Calculated properties

formula; symmetry; system; theory; remark; result; expt.
cristobalite-type boron phosphate; -; under biaxial strain of +1.5% in the (001) plane; r2SCAN meta-GGA; doubtful; longest O bond length in the first coordination shell 1.528 angstrom; -
fcc palladium; -; at 2 GPa; DFT (PBEsol); -; "c44 79.68 GPa; Poisson's ratio (Voigt–Reuss–Hill average) 0.381; polycrystalline longitudinal sound velocity 4.848 km s⁻¹; transverse sound velocity v_t of the polycrystalline aggregate 2.126 km s⁻¹; θ_D from elastic constants 293.8 K"; "Pd (Fm-3m) at ambient pressure: C44 = 71.7 GPa (single crystal, 300 K, adiabatic), longitudinal speed of sound = 4.57 km/s (ultrasonic); Pd (fcc, Fm-3m) at ambient pressure: Poisson's ratio = 0.39, transverse speed of sound = 1900 m/s, Debye temperature = 275 K (calorimetric, approximate)"
rock-salt sodium fluoride; -; -; DFT (PBE); -; "Poisson's ratio (Voigt–Reuss–Hill average) 0.231; polycrystalline longitudinal sound velocity 5.633 km s⁻¹; transverse sound velocity v_t of the polycrystalline aggregate 3.330 km s⁻¹; θ_D from elastic constants 465.8 K"; Poisson's ratio = 0.236 (NaCl structure, polycrystal, 298 K, Voigt-Reuss-Hill average of single-crystal constants, from single-crystal elastic constants), longitudinal speed of sound = 5.666 km/s (isotropic speed), transverse speed of sound = 3.323 km/s (NaCl structure, polycrystal, derived from elastic constants and density, VRH average), Debye temperature = 491.5 K (from elastic constants, ultrasonic elastic constants at low temperature)
rock-salt ScSb; Fm-3m; -; DFT (PBEsol); -; "c44 22.88 GPa; Poisson's ratio (Voigt–Reuss–Hill average) 0.280; polycrystalline longitudinal sound velocity 4.639 km s⁻¹; transverse sound velocity v_t of the polycrystalline aggregate 2.564 km s⁻¹; θ_D from elastic constants 292.9 K"; -